Calculated properties

Ca3SnSe4 in P4/mmm by r²SCAN+rVV10 → volume per atom 26.2 Å^3/atom
Fr2RbScAt6 in Fm-3m by r²SCAN+rVV10 → volume per atom 52.4 Å^3/atom
CeNiBeP2 in I-4m2 by r2SCAN → volume per atom 15.3 Å^3/atom
ScZrSnC in P63mc by r2SCAN → volume per atom 18.1 Å^3/atom
HgGeI4 in C2/m by r²SCAN+rVV10 → volume per atom 35.8 Å^3/atom
UPtGa5 in P4/mmm by r2SCAN → volume per atom 18.4 Å^3/atom
KTlBeF6 in P21/m by r2SCAN → volume per atom 12.8 Å^3/atom
NaCa5O6 in C2/m by r2SCAN → volume per atom 13.8 Å^3/atom
Yb3Ni in Pnma by r2SCAN → volume per atom 26.0 Å^3/atom
Zr5Se4 in I4/m by r2SCAN → volume per atom 22.2 Å^3/atom
GdNi4RhH7 in F-43m by r2SCAN → volume per atom 7.9 Å^3/atom
ordered Rb1.5Na0.5SeO3 in P-3m1 by r2SCAN → volume per atom 19.3 Å^3/atom
Ti2Ir5GaB2 in P4/mbm by r2SCAN → volume per atom 12.9 Å^3/atom
Pt5Au in P4/mmm by r2SCAN → volume per atom 15.7 Å^3/atom
Na3Cu(NO3)(P2O7)·3H2O in P21/m by r2SCAN → volume per atom 10.8 Å^3/atom [measured: volume 10.88 Å³/atom (150 K, diffraction)]
Ag8Sb in I4/mmm by r2SCAN → volume per atom 18.2 Å^3/atom
Y2(CN2)NBr in Cmmm by r2SCAN → volume per atom 16.1 Å^3/atom
Tl2SmErSe4 in P2/m by r²SCAN+rVV10 → volume per atom 28.7 Å^3/atom
BaMgSn in Pnma by r2SCAN → volume per atom 32.5 Å^3/atom
C2H10ClN2O2P in P21 by r²SCAN+rVV10 → volume per atom 8.5 Å^3/atom [measured: volume 8.80 Å³/atom (150 K, diffraction)]
Nb4InC2Se in P-6m2 by r2SCAN → volume per atom 15.3 Å^3/atom
Sc3Ni3Si in C2/m by r2SCAN → volume per atom 16.0 Å^3/atom
Tl3Ca2UTe6 in C2/m by r²SCAN+rVV10 → volume per atom 34.6 Å^3/atom
CaLa5Bi6 in C2/m by r²SCAN+rVV10 → volume per atom 36.0 Å^3/atom